Computed values

| compound | symmetry | system | theory | remark | result | measured |
|---|---|---|---|---|---|---|
| corundum-type vanadium sesquioxide | - | - | r²SCAN | - | lattice parameter a 4.981 angstrom; c 14.04 angstrom; volumetric mass density 4.949 g/cm³; average distance from each atom to its closest neighbor 1.974 angstrom; shortest O–neighbor distance in the first coordination shell 1.974 angstrom; maximum first-shell bond length around oxygen 2.069 angstrom | a = 4.949 Å (corundum), density = 4.87 g/cm³ (corundum, given as specific gravity) |
| strontium peroxide | I4/mmm | - | HSE06 | - | lattice parameter a 3.538 angstrom; c 6.698 angstrom; volumetric mass density 4.738 g/cm³; average distance from each atom to its closest neighbor 1.846 angstrom; shortest Sr–neighbor distance in the first coordination shell 2.607 angstrom; maximum first-shell bond length around strontium 2.616 angstrom | a = 5.03 Å (CaC2 type, larger face-centred tetragonal cell), density = 4.78 g/cm³ (tetragonal, 298 K) |
| Nb₃Au₂ | I4/mmm | +1.5% axial strain in the [001] direction | r²SCAN | - | lattice parameter a 3.383 angstrom; c 15.51 angstrom; volumetric mass density 12.58 g/cm³; average distance from each atom to its closest neighbor 2.844 angstrom; shortest Au–neighbor distance in the first coordination shell 2.844 angstrom; maximum first-shell bond length around gold 3.383 angstrom | unstrained Nb3Au2 (I4/mmm): a = 3.38, c = 15.18 Å (diffraction) |
| NbPt₃ | I4/mmm | +1.2% (001) biaxial strain | r²SCAN | - | lattice parameter a 3.988 angstrom; c 7.956 angstrom; volumetric mass density 17.80 g/cm³; average distance from each atom to its closest neighbor 2.816 angstrom; shortest Pt–neighbor distance in the first coordination shell 2.816 angstrom; maximum first-shell bond length around platinum 2.820 angstrom | - |
| Cs₂KRbTe₆ | Cm | - | r²SCAN | - | lattice parameter a 11.71 angstrom; unit-cell parameter b 8.757 angstrom; c 8.530 angstrom; volumetric mass density 4.391 g/cm³; average distance from each atom to its closest neighbor 3.183 angstrom; interaxial angle β in the conventional cell 90.04 deg | - |
| Fe3Pd3Pt2Ni2 | Pm | - | PBEsol | - | lattice parameter a 6.538 angstrom; unit-cell parameter b 2.694 angstrom; c 7.566 angstrom; volumetric mass density 12.62 g/cm³; average distance from each atom to its closest neighbor 2.515 angstrom; interaxial angle β in the conventional cell 101.0 deg | - |
| SrFe₂Se₆ | P3̄1m | pressurized to 0.5 GPa | PBEsol | doubtful: the cell's symmetry or starting geometry may have kept it from a lower structure | lattice parameter a 6.484 angstrom; c 5.518 angstrom; volumetric mass density 5.564 g/cm³; average distance from each atom to its closest neighbor 2.433 angstrom; shortest Fe–neighbor distance in the first coordination shell 2.346 angstrom; maximum first-shell bond length around iron 2.346 angstrom | - |
| orthorhombic barium disilicide | Pnma | pressurized to 4 GPa | r²SCAN | - | lattice parameter a 8.693 angstrom; unit-cell parameter b 6.561 angstrom; c 11.26 angstrom; volumetric mass density 4.001 g/cm³; average distance from each atom to its closest neighbor 2.685 angstrom; shortest Ba–neighbor distance in the first coordination shell 3.299 angstrom | BaSi2 (Pnma): a = 8.92, b = 6.75, c = 11.57 Å (diffraction, on the paper's own axes); BaSi2 (orthorhombic BaSi2 type, Pnma) at ambient pressure: density = 3.68 g/cm³ |
| high-temperature hexagonal barium aluminate | - | -2.4% (0001) biaxial strain | HSE06 | - | lattice parameter a 5.084 angstrom; c 8.985 angstrom; volumetric mass density 4.215 g/cm³; average distance from each atom to its closest neighbor 1.898 angstrom; shortest Al–neighbor distance in the first coordination shell 1.737 angstrom; maximum first-shell bond length around aluminum 1.748 angstrom | unstrained BaAl2O4 (H2_8, P6322): a = 5.22, c = 8.78 Å; unstrained BaAl2O4 (P63): density = 3.99 g/cm³ |
| Ta₃B₄ | Immm | - | r²SCAN | - | lattice parameter a 3.136 angstrom; unit-cell parameter b 3.289 angstrom; c 14.02 angstrom; volumetric mass density 13.46 g/cm³; average distance from each atom to its closest neighbor 2.065 angstrom; shortest B–neighbor distance in the first coordination shell 1.801 angstrom | a = 3.133 Å (on the paper's own axes), density = 13.6 g/cm³ (δ, orthorhombic, theoretical density) |
| hexagonal ditungsten trinitride | - | +1.2% axial strain in the [0001] direction | r2SCAN+D3(BJ) | - | lattice parameter a 2.888 angstrom; c 15.57 angstrom; volumetric mass density 12.10 g/cm³; average distance from each atom to its closest neighbor 2.045 angstrom; shortest W–neighbor distance in the first coordination shell 2.002 angstrom; maximum first-shell bond length around tungsten 2.216 angstrom | unstrained W2N3 (P63/mmc): a = 2.89, c = 15.286 Å |
| indium germanate | Fd3̄m | - | r²SCAN | - | lattice parameter a 9.754 angstrom; volumetric mass density 6.970 g/cm³; average distance from each atom to its closest neighbor 1.949 angstrom | - |
| Y2Ir2Co | Immm | at 10 GPa | PBEsol | - | lattice parameter a 4.018 angstrom; unit-cell parameter b 5.385 angstrom; c 8.142 angstrom; volumetric mass density 11.71 g/cm³; average distance from each atom to its closest neighbor 2.581 angstrom; shortest Y–neighbor distance in the first coordination shell 2.795 angstrom | - |
| ordered Ta₀.₅Nb₀.₅Pd₃ | P2₁/m | pressurized to 8 GPa | r²SCAN | - | lattice parameter a 4.813 angstrom; unit-cell parameter b 4.520 angstrom; c 10.89 angstrom; volumetric mass density 12.79 g/cm³; average distance from each atom to its closest neighbor 2.719 angstrom; shortest Ta–neighbor distance in the first coordination shell 2.715 angstrom | - |
| CrMoN₂ | P4/mmm | pressurized to 3 GPa | PBEsol | - | lattice parameter a 2.971 angstrom; c 4.166 angstrom; volumetric mass density 7.944 g/cm³; average distance from each atom to its closest neighbor 2.083 angstrom; shortest Mo–neighbor distance in the first coordination shell 2.083 angstrom; maximum first-shell bond length around molybdenum 2.101 angstrom | - |
| Ba₄C₂N₄Br₂ICl | P1 | - | HSE06 | - | lattice parameter a 5.647 angstrom; unit-cell parameter b 8.732 angstrom; c 9.249 angstrom; volumetric mass density 4.126 g/cm³; average distance from each atom to its closest neighbor 2.256 angstrom | - |